DFT results

* CaSr2BaSe4 [#10], T = 600 K: r2SCAN+rVV10 wavenumber below which modes carry 50% of the heat in a polycrystal with 100 nm grains 58 cm⁻¹, wavenumber below which modes carry 90% of the heat in a polycrystal with 100 nm grains 105 cm⁻¹
* YKSiS4 [#4], T = 600 K: r²SCAN wavenumber below which modes carry 50% of the heat in a polycrystal with 100 nm grains 41 cm⁻¹, wavenumber below which modes carry 90% of the heat in a polycrystal with 100 nm grains 197 cm⁻¹
* ordered Hf0.875Zr0.125O2 [#2], mobile electrons: HSE06 Seebeck coefficient S at T = 600 K and doping concentration 1e+18 cm⁻³ -662 uV/K, Seebeck coefficient S at T = 600 K and doping concentration 1e+19 cm⁻³ -464 uV/K, Seebeck coefficient S at T = 600 K and doping concentration 1e+20 cm⁻³ -269 uV/K, Seebeck coefficient S at T = 600 K and doping concentration 1e+21 cm⁻³ -92 uV/K
* FeTi4(PO4)6 [P-1], at 600 K: r2SCAN+U wavenumber below which modes carry 50% of the heat in a polycrystal with 100 nm grains 76 cm⁻¹, wavenumber below which modes carry 90% of the heat in a polycrystal with 100 nm grains 409 cm⁻¹
* InPdF6 [#2]: r2SCAN and HSE06 ε_inf 2.77, phonon contribution to the static permittivity 3.14, refraction index 1.66, birefringence δ 0.058, reflectance R (hν < E_g) 0.062, clamped-ion polarisability 9.61 Å³ per formula unit
* chalcopyrite GaAgTe2: r2SCAN+rVV10 pressure coefficient of the highest-frequency mode 5.4 cm-1/GPa, Grüneisen parameter γ_i of the highest-wavenumber mode 1.29, minimum phonon Gruneisen parameter with a low-frequency cutoff of 50 cm-1 -0.5, bulk modulus B 49 GPa; vs experimental value: bulk modulus 41.21 GPa (powder)
* CdI2-type ZrSe2: r²SCAN Fröhlich coupling constant α_h 1.5, electron Fröhlich coupling constant 1.1
* SrTaAsO6 [P312]: r²SCAN shortest As–O bond length 1.84 Å, shortest Ta–O bond length 1.99 Å, shortest Sr–O bond length 2.55 Å
* SnZnMg2F8 [#65]: r²SCAN static dielectric constant κ 13
* In3Te2Se [#139]: r2SCAN+rVV10 rms atomic displacement of indium per Cartesian direction at 298 K 0.128 Å, rms atomic displacement of tellurium per Cartesian direction at 298 K 0.107 Å, rms atomic displacement of selenium per Cartesian direction at 298 K 0.127 Å
* Ga2Sr3N4 [#15], hole-type charge carriers: HSE06 + SOC (PF/τ)_max (300 K) 6.5 ×10¹⁰ W/(m K² s), (PF/τ)_max (600 K) 16 ×10¹⁰ W/(m K² s), (PF/τ)_max (900 K) 26 ×10¹⁰ W/(m K² s)
* CrCo2S4 [#74]: r2SCAN and HSE06 static dielectric constant κ 12